DFT results

At the HSEsol level, rock-salt rubidium hydride (Fm-3m, #225) shows an atomic volume of 26.0 Å³/atom. Experimentally, RbH (Fm-3m) has a volume of 27.50 Å³/atom (diffraction). At the SCAN level, fluorite zirconium dioxide shows an atomic volume of 11.0 Å³/atom. In experiments on it, the volume is 11.34 Å³/atom (diffraction). At the PBE0 level, Br1 Cu1 Se3 (Pmna, #53) shows an atomic volume of 26.8 Å³/atom. In experiments on it, the volume is 24.80 Å³/atom (diffraction). At the PET-MAD (a learned potential that was trained on r2SCAN), at its own relaxed structure and not DFT's level, magnesium bromide (MgBr₂) (P-3m1, #164) shows an atomic volume of 28.1 Å³/atom.